First-principles data

With PET-OMat-S (machine-learned potential), we obtain for a neutral W-on-Hf antisite defect (site 2 of 2) in hexagonal Hf₂ZrW₃N₆ (#174) (36-atom cell, chemical potentials of the pure elements) a formation energy of 3.5 eV.
With DFT-PBE, we obtain for monoclinic Au₂InSb(010) surface (#11) (film thickness 8.6 Å) (remark: doubtful) a density of states within about 0.2 eV of the Fermi level of 0.384 states/eV per atom.
With PBEsol+D3, we obtain for rhombohedral CdHgSeTe (#160) a calculated gap between filled and empty levels of 0.000 eV.
Calculations on an ultrathin sheet of orthorhombic germanium monosulfide (#62) (2-layer slab) with optB88-vdW yield an electron affinity of 3.3 eV. In the lab, GeS (Pnma) shows an electron affinity of 4.11 eV (photoemission ionisation energy minus band gap).
Calculations on an ultrathin sheet of monoclinic ordered Hf₀.₇₅Zr₀.₂₅Se₂ (#10) (1-layer) with HSE06@PBE yield a calculated smallest direct gap of 1.277 eV.
Calculations on cubic CdSe (cadmium selenide) (#225) with DFT-PBE yield a lattice constant a of 5.742 Å, a density of 6.713 g/cm³, a mean distance to the nearest neighbour of 2.871 Å and a mean distance from Cd to its 6 nearest neighbours of 2.871 Å. Experiment gives CdSe (P63mc) a density of 5.66 g/cm³.
Calculations on orthorhombic TiNiSi (#62) with DFT-PBE yield a density of states within about 0.4 eV of the Fermi level of 0.534 states/eV per atom.
Calculations on a neutral vacancy on the Ga sublattice in CuPt-ordered In₀.₅Ga₀.₅Sb (#160) (28-atom cell, chemical potentials of the pure elements) with DFT-PBE yield a formation energy of 2.3 eV.
Calculations on rhombohedral BaPbH₆(112̄0) surface (#166) (film thickness 10.9 Å) with PET-OMat-S (machine-learned potential) yield a surface energy of 0.2 J/m2.
Calculations on the (11-20) surface of CaGe2 (P-3m1) (14.2 Å film) with DFT-PBE (remark: doubtful: the k-mesh, or the interpolation on it, may be too coarse) yield a work function of 4.0 eV.
Calculations on the (001) surface of Ag2Se (P212121) (3.8 Å film) with DFT-PBE yield a calculated smallest direct gap of 0.847 eV. Experimentally, bulk Ag2Se (P212121) has a band gap of 0.08 eV (293 K).
Calculations on the (11-20) surface of 2H-ScCuO2 (P63/mmc) (4.8 Å film) with MACE-MPA-0 (machine-learned potential) yield a surface energy of 1.1 J/m2.
Calculations on the (11-20) surface of Hg2STe (R3m) (6.6 Å film) with DFT (r2SCAN) yield a mean distance to the nearest neighbour of 2.593 Å, a distance between the film's outermost nuclei of 5.080 Å and a shortest distance between two atoms of 2.485 Å.
With DFT-PBE, we obtain for monoclinic ordered PbS₀.₄Se₀.₆ (#12) a lattice constant a of 14.38 Å, a lattice constant b of 4.338 Å, a lattice constant c of 10.62 Å and a β of the conventional cell of 119.5 °.
With DFT (LDA), we obtain for an ultrathin sheet of monoclinic ordered FeS₀.₅Se₀.₅ (#11) (2-layer slab) (remark: doubtful) a calculated band gap of 0.0 eV.
With SevenNet-0 (machine-learned potential), we obtain for tetragonal ordered Sn₀.₅Si₀.₅O₂(100) surface (#113) (film thickness 9.1 Å) a surface energy of 0.7 J/m2.